DFT results

ordered InSe0.75S0.25 (P6_3mc, no. 186) / DFT (r2SCAN) / atomic volume: 30.0 Å³/atom
europium(II) molybdate (I4_1/a, no. 88) / r²SCAN+U+rVV10 / atomic volume: 13.4 Å³/atom
Cu2SiSeS2 (Imm2, no. 44) / DFT (r2SCAN) / atomic volume: 18.5 Å³/atom
Ti4ZnBi2 (I4/mcm, no. 140) / r²SCAN+rVV10 / atomic volume: 19.9 Å³/atom
LaMoO4 (P2_1/c, no. 14), treated as non-magnetic / hybrid DFT (HSE06) / atomic volume: 13.3 Å³/atom
FeCo4Al5 (P4/mmm, no. 123) / DFT (r2SCAN) / atomic volume: 11.6 Å³/atom
LiCuO (I4/mmm, no. 139) / r²SCAN+U / atomic volume: 11.3 Å³/atom; vs measured: volume = 11.50 Å³/atom (diffraction)
Ag2GeSeS2 (Cmc2_1, no. 36) / HSE06+D3 / atomic volume: 22.6 Å³/atom
MgNbPd6 (P4/mmm) / DFT (r2SCAN) / atomic volume: 15.2 Å³/atom
Ca2AgSi3 (Fmmm, no. 69) / DFT (r2SCAN) / atomic volume: 21.5 Å³/atom; vs measured: volume = 21.55 Å³/atom (diffraction)
Ca3Al3N5 (P-1, no. 2) / DFT (r2SCAN) / atomic volume: 13.2 Å³/atom
V4AlSiC2 (P-6m2) / DFT (r2SCAN) / atomic volume: 11.5 Å³/atom
K3TiS3 (C2/m, no. 12) / r²SCAN+rVV10 / atomic volume: 28.2 Å³/atom
Cu2SnTe3 (Imm2) / r²SCAN+rVV10 / atomic volume: 28.2 Å³/atom
MgCd2S3 (Cmc21) / hybrid DFT (HSE06) / atomic volume: 24.5 Å³/atom
Ga6As (R-3m, no. 166) / DFT (r2SCAN) / atomic volume: 22.9 Å³/atom
CsPd2Sb (Pmmn, no. 59) / DFT (r2SCAN) / atomic volume: 29.6 Å³/atom
Cu2HgSiSeS3 (Cm, no. 8) / r²SCANh / atomic volume: 20.0 Å³/atom
SrZnGe (P-6m2, no. 187) / DFT (r2SCAN) / atomic volume: 24.7 Å³/atom
NdPt3B (P4mm, no. 99) / DFT (r2SCAN) / atomic volume: 16.4 Å³/atom; vs measured: volume = 16.06 Å³/atom (diffraction)
Ag2CdSnTe4 (I-42m) / HSEsol / atomic volume: 32.7 Å³/atom
ordered Hg0.75Zn0.25Te (I-42m, no. 121) / hybrid DFT (HSE06) / atomic volume: 33.6 Å³/atom
Cu3In2 (P-3m1, no. 164) / DFT (r2SCAN) / atomic volume: 16.6 Å³/atom
ZnInON (Pca21) / r²SCAN+rVV10 / atomic volume: 13.6 Å³/atom